L10 iron palladium by PBE -> density of states within about 0.2 eV of the Fermi energy 0.697 states/eV per atom, average vF 4.655 10⁵ m/s, spin polarization near the Fermi level -61.09 %, maximum atom-resolved spin moment 3.044 μ_B [lab value: ordered moment = 3.01 μB (for Fe, extrapolated from room temperature to 0 K, by neutron diffraction)]
orthorhombic ordered VSi0.5Ge0.5 (Pmmm, No. 47) by LDA -> density of states within about 0.2 eV of the Fermi energy 0.682 states/eV per atom
orthorhombic niobium titanium nitride (NbTiN) (Pmn2_1, No. 31) by PBE -> density of states within about 0.2 eV of the Fermi energy 0.414 states/eV per atom
rhombohedral InGaNSb (R3m, No. 160), (10-10) plane strained biaxially by +0.8% by PBE -> density of states within about 0.2 eV of the Fermi energy 0.249 states/eV per atom, mean in-plane stress σ∥ (positive = tensile) 0.638 GPa